Calculated properties

When TiS2 (space group P-3m1) is calculated with LDA, the mean Fermi speed is 3.561 10⁵ m/s.
When a (001)-oriented film of titanium disilicide (~7 Å thick, outermost Si replaced by Ta) is calculated with PBE+rVV10L, the density of states within about 0.2 eV of the Fermi energy is 1.128 states/eV per atom.
We ran PBEsol on IrCoNiSi$_6$(100) surface (space group I4mm) (slab thickness = 3.8 Å) and found that its density of states within about 0.2 eV of the Fermi energy is 0.424 states/eV per atom.
When Ti2CuAl (space group P4/mmm) is calculated with PET-MAD-S 1.6 (machine-learned potential), the bulk elastic modulus is 118 GPa.
We ran PBEsol on B2 CaHg and found that its V/N is 25.8 Å³/atom.
We ran PBE on Hg substituting for Al (6-fold site) in θ-Al2O3 (space group C2/m) (1 in 12) and found that its lattice parameter along the a axis is 12.05 Å, its lattice parameter b is 3.014 Å, its lattice constant c is 5.758 Å, its ⟨d⟩ from the doped site to its 6 NNs is 2.261 Å and its volume change per atom is 5.098 %.
When a neutral antimony-on-arsenic antisite defect (SbAs) (site 4 of 4) in Ga$_3$Al$_2$As$_4$Sb (space group R3m) (calculated in a cell of 30 atoms) is calculated with PBE, the computed energy gap between occupied and unoccupied states is 0.000 eV.
We ran PBEsol on TiWGe$_2$Si$_2$(110) surface (space group F222) (slab thickness = 4.1 Å) and found that its computed band gap is 0.00 eV.
We ran WC on fluorite-type PtSn$_2$(111) surface (slab thickness = 7.4 Å) and found that its density of states within about 0.2 eV of the Fermi energy is 0.514 states/eV per atom.
We ran PBEsol on the (11-20) surface of Be2BiI (space group P3m1) (8.2 Å film) (remark: doubtful: the cells may differ in a second way, such as a distortion that only some of them made, so their differences needn't come from the stated change) and found that its average nearest-neighbour interatomic distance is 2.376 Å, its slab thickness d between the centres of the outermost atoms is 7.111 Å and its minimum interatomic distance is 2.268 Å.
When Ba$_2$CaB$_2$O$_6$(100) surface (space group C2/m) (slab thickness = 8.4 Å) is calculated with AM05, the E$_{vac}$ − E$_{VBM}$ is 3.54 eV.
We ran PW91 on TaMo$_5$(010) surface (space group Cmmm) (slab thickness = 20.2 Å) and found that its computed band gap is 0.00 eV.
We ran PET-OMat-S (machine-learned potential) on Pd$_2$Au$_3$CuSbSi$_3$ (space group Pm) (remark: doubtful: the cell and its end members may not have kept one structure) and found that its E$_{mix}$ (ref. Pd$_2$Au$_3$Cu$_2$Si$_3$ and Pd$_2$Au$_3$Sb$_2$Si$_3$, both P2/m) is 12.48 meV/atom.
We ran LDA on wurtzite magnesia(11$\bar{2}$0) surface (space group P6$_3$mc) (slab thickness = 9.9 Å) and found that its E$_{vac}$ − E$_{VBM}$ is 6.00 eV. When MgO (Fm-3m) is measured, the ionisation energy is 6.7 eV (MIES).
When the (110) surface of rock-salt NaBr (space group Fm-3m) (6.4 Å film) is calculated with SCAN, the electron affinity is 1.98 eV. When NaBr (Fm-3m) is measured, the electron affinity is 0.4 eV (experimental parameter quoted from the review by Poole et al.).
We ran LDA on Pb$_3$CGe$_2$ (space group F222) and found that its density of states within about 0.4 eV of the Fermi energy is 0.277 states/eV per atom.
We ran PBEsol on zinc-blende aluminum arsenide and found that its ΔH$_f$ is -0.44 eV per atom. In the lab, it shows a formation enthalpy of -120 kJ/mol (298 K, thermochemical tables).
When ilmenite sodium antimonate(10$\bar{1}$1) surface (slab thickness = 18.0 Å) is calculated with PBE, the computed band gap is 1.75 eV. In experiments on bulk NaSbO3 (ilmenite, R-3), the band gap is 3.6 eV.
We ran TPSS on a neutral tellurium-on-germanium antisite defect (TeGe) (site 3 of 4) in SnGe$_4$SeTe$_4$ (space group Cm) (vs. pure elements, 30 atoms/cell) (remark: doubtful: it includes the strain energy of another functional's geometry) and found that its E$_{form}$ is 1.31 eV.
We ran PBE on ordered GeS$_{0.5}$Te$_{0.5}$(010) surface (space group Cm) (slab thickness = 17.9 Å) (remark: doubtful: it includes the strain energy of another functional's geometry) and found that its surface energy per unit area is 0.18 J/m2.
When InVC$_2$ (space group P6$_3$mc) is calculated with PBEsol, the bulk elastic modulus is 147 GPa.
We ran WC on bcc tantalum metal and found that its density of states within about 0.4 eV of the Fermi energy is 1.318 states/eV per atom.
We ran PBE+D3(BJ) on alpha-cadmium sulphate(100) surface (space group Pmn2$_1$) (slab thickness = 6.6 Å) and found that its electron affinity is 4.50 eV.
When ordered Ba$_{0.5}$Sr$_{0.5}$F$_2$(100) surface (space group Pmn2$_1$) (slab thickness = 4.0 Å) is calculated with HSE06@PBE, the computed E$_g$^dir is 8.380 eV.
When In$_4$Al$_2$P$_3$As$_3$ (space group Cm) is calculated with PET-OMat-S+D3(BJ) (machine-learned potential), the V/N is 25.0 Å³/atom.
We ran PBEsol on Mg3CdO4 (space group Pm-3m) and found that its computed band gap is 1.06 eV.
When HfWO$_5$ (space group Pm) is calculated with SCAN (remark: doubtful: the average over energy may be far from the value at the Fermi level itself, and can even change the other way), the density of states within about 0.4 eV of the Fermi energy is 0.021 states/eV per atom.
We ran PBE on zirconium silicon sulfide (space group P4/nmm) and found that its lattice parameter along the a axis is 3.558 Å and its lattice constant c is 8.127 Å. When it is measured, a = 3.544, c = 8.055 Å (tetragonal layered, powder XRD).
We ran PBE on SrAl$_4$ (space group I4/mmm) and found that its density of states within about 0.4 eV of the Fermi energy is 0.285 states/eV per atom.
We ran PBE on ordered In$_{0.5}$Ga$_{0.5}$N(100) surface (space group Pmn2$_1$) (slab thickness = 8.5 Å) and found that its electron affinity is 4.71 eV.
We ran PBE on TiNbCN(110) surface (space group P4/mmm) (slab thickness = 4.4 Å) and found that its average nearest-neighbour interatomic distance is 2.091 Å, its slab thickness d between the centres of the outermost atoms is 2.309 Å and its minimum interatomic distance is 2.031 Å.
We ran HSE06@PBE on CdZnSSe (space group P3m1) and found that its computed E$_g$^dir is 1.427 eV. Experimentally, Cd0.5Zn0.5S0.5Se0.5 (wurtzite, P63mc) has a band gap of 2.43 eV (film, 300 K, optical transmission).